DFT results

compound, space group, system, measured, functional, volume [Å3/atom]
Er-Eu-Rh compound ErEu2Rh, "Pnma, no. 62", -, -, PBE+U, 31.4
SnSiO4, P2, +1.6% biaxial strain in the (100) plane, -, PBE, 15.0
strontium niobium ruthenium silicide SrNbRu2Si2, "P4mm, no. 99", -, -, PBE, 20.1
sodium lithium phosphide NaLi5P2, "P3m1, no. 156", under biaxial strain of -1% in the (0001) plane, -, PBEsol, 15.6
lithium bismuth niobium oxide LiBi2NbO6, "Pm, no. 6", under biaxial strain of +2% in the (010) plane, -, PBEsol, 16.4
BaI2, P-62m, -, BaI2 (Pnma): volume 42.18 Å³/atom (diffraction), PET-OMat-S (machine-learned potential), 43.6
zinc indium aluminum oxide Zn2InAlO5, "P63/mmc, no. 194", -, -, PBEsol, 11.4
scandium indium nitride Sc3In2N5, "I4/mmm, no. 139", -, -, MACE-MPA-0 (machine-learned potential), 12.1